DFT results

Crystal & Symmetry & Case & Theory & V/N [Å³/atom] & measured \\
\hline
EuPt4Ga4 & P63/mmc & - & PBE+U & 19.1 & - \\
SmKO$_{2}$ & P6$_{3}$/mmc, #194 & - & SevenNet-0 (machine-learned potential) & 20.3 & - \\
Pb$_{2}$ZrSnO$_{6}$ & I4mm, #107 & - & r²SCAN & 14.1 & - \\
SrHfO$_{3}$ & P4/mbm, #127 & - & GGA-PBE & 13.9 & - \\
BaSc$_{2}$ZrS$_{4}$ & C2/m, #12 & under biaxial strain of -0.75% in the (001) plane & GGA-PBE & 22.3 & - \\
Ag7In3 & P3m1 & -1.5% biaxial strain in the (0001) plane & DFT-LDA & 17.8 & - \\
Ca$_{2}$Ni$_{6}$P$_{5}$ & I4/mmm, #139 & pressure: 2 GPa & PET-OMAD-S (machine-learned potential) & 13.1 & - \\
Pb2SSe & P4/nmm & - & CHGNet 0.3.0 (machine-learned potential) & 28.8 & - \\
ordered Ta$_{0.5}$Nb$_{0.5}$C & P$\bar{6}$m2, #187 & under biaxial strain of +1.6% in the (0001) plane & GGA-PBEsol & 13.2 & - \\
Hf$_{2}$ZrTiO$_{8}$ & I$\bar{4}$2m, #121 & under biaxial strain of +2% in the (001) plane & GGA-PBE & 11.5 & - \\
PtPdNi$_{2}$Si$_{4}$ & Pm, #6 & under biaxial strain of +0.8% in the (001) plane & DFT-LDA & 13.2 & - \\
SnC & P6$_{3}$mc, #186 & pressure: 4 GPa & PET-OMat-S (machine-learned potential) & 15.9 & - \\
YCo$_{4}$Ga$_{8}$ & I4/mmm, #139 & - & GGA-PBE & 14.5 & - \\
Mg$_{3}$Be$_{3}$Zn$_{2}$S$_{8}$ & C2/m, #12 & pressure: 2 GPa & MACE-MPA-0 (machine-learned potential) & 16.8 & - \\
Ni$_{2}$Ge & Pnma, #62 & under biaxial strain of -1.5% in the (010) plane & GGA-PBE & 11.8 & - \\
Rb2BrI & P4/mmm & - & PET-MAD-S 1.6 (machine-learned potential) & 39.5 & - \\
SnReS$_{3}$Se & P3m1, #156 & - & rVV10 & 22.1 & - \\
Mn4SeTe3 & P-6m2 & - & GGA-PBE & 22.4 & - \\
Cs$_{2}$VPbBr$_{6}$ & Fm$\bar{3}$m, #225 & - & PET-OMat-S (machine-learned potential) & 36.4 & - \\
MgEu$_{4}$Rh & F$\bar{4}$3m, #216 & - & PBE+U & 33.9 & - \\
Ca$_{3}$Zn$_{6}$As$_{3}$BiP$_{2}$ & P31m, #157 & uniaxial strain ∥ [11$\bar{2}$0]: -0.8% & PET-OMAD-S+D3(BJ) (machine-learned potential) & 19.7 & - \\
Mg$_{4}$MnO$_{5}$ & I4/mmm, #139 & under biaxial strain of -2% in the (001) plane & MACE-MPA-0 (machine-learned potential) & 9.9 & - \\
HfTaSi$_{2}$ & P4/mmm, #123 & - & r²SCAN & 17.9 & - \\
InGa$_{4}$AlAs$_{6}$ & P3m1, #156 & uniaxial strain ∥ [0001]: -1.5% & PET-OMat-S (machine-learned potential) & 24.5 & - \\
TaVN$_{2}$ & Imm2, #44 & - & PET-OMAD-S (machine-learned potential) & 9.6 & - \\
NaNbS$_{2}$ & P6$_{3}$/mmc, #194 & under biaxial strain of -1.5% in the (0001) plane & PET-MAD-S 1.6 (machine-learned potential) & 17.5 & unstrained NaNbS2 (P63/mmc): volume 17.81 Å³/atom (diffraction) \\
InAlO$_{3}$ & R3c, #161 & under biaxial strain of +2.25% in the (0001) plane & GGA-PBE & 10.9 & - \\
PdNi7Ge4Si4 & Pm & - & GGA-PBEsol & 12.8 & - \\
ordered CdSe$_{0.5}$S$_{0.5}$ & P$\bar{4}$m2, #115 & uniaxial strain ∥ [100]: +2% & GGA-PBEsol & 26.6 & - \\
Sn$_{6}$S$_{3}$SeTe$_{2}$ & C2/m, #12 & - & DFT-LDA & 25.7 & - \\
GeSi$_{5}$C$_{6}$ & P3m1, #156 & under biaxial strain of -3% in the (0001) plane & GGA-PBE & 10.2 & - \\
SnPBr & P3m1, #156 & - & r²SCAN+rVV10 & 26.9 & - \\